[DFT-PBE] Pb2HfTiO6 in Pmm2, +0.75% uniaxial strain along [010]: atomic volume = 13.9 Å³/atom
[DFT (LDA)] Al6PAs2Sb3 in P3m1: frequency of the lowest Γ-point optical mode (negative values denote imaginary frequencies) = 35.93 cm-1
[MACE-MPA-0+D3(BJ) (machine-learned potential)] In8Se5S3 in P3m1: atomic volume = 29.0 Å³/atom
[DFT-PBEsol] Mg4TiSiO8 in P3m1: frequency of the lowest Γ-point optical mode (negative values denote imaginary frequencies) = 120.2 cm-1, average high-frequency dielectric constant = 3.186, isotropically averaged refractive index n(λ → ∞) = 1.785, birefringence Δn (ne − no) = 0.057
[MACE-MPA-0 (machine-learned potential)] Mg3CdHg4O8 in Pm: frequency of the lowest Γ-point optical mode (negative values denote imaginary frequencies) = 20.09 cm-1
[DFT-r2SCAN] K2TiMoO6 in P4/mmm, at 10 GPa: atomic volume = 11.5 Å³/atom
[DFT-r2SCAN] Ag3In3Bi2 in Pm, at 1.5 GPa: atomic volume = 24.0 Å³/atom
[DFT (LDA)] KMo3Se3 in P63/m: calculated energy band gap = 0.00 eV
[revPBE] rock-salt indium monophosphide in Fm-3m (remark: doubtful: it includes the strain energy of another functional's geometry): relative energy vs. the sphalerite-type polymorph = 271.4 meV atom⁻¹
[DFT-HSE06] Sn2S2SeTe, 2D sheet (remark: doubtful: the step to a band edge, which was taken from another method's bands, may not hold here): calculated direct gap Eg,dir = 0.395 eV
[SCC-DFTB (tight binding)] BC8 elemental silicon, +3% biaxial strain in the (001) plane (remark: without LO-TO splitting): highest-frequency Γ mode without LO–TO splitting = 451 cm-1; vs observed: unstrained Si (diamond cubic, Fd-3m): highest zone-centre phonon 520 cm⁻¹ (single crystal, micro-Raman)
[PET-OMat-S (machine-learned potential)] SnSi2O6 in C222, +3% uniaxial strain along [010]: strain energy Es = 2.357 meV atom⁻¹, uniaxial stress (+ tensile, − compressive) = 1.618 GPa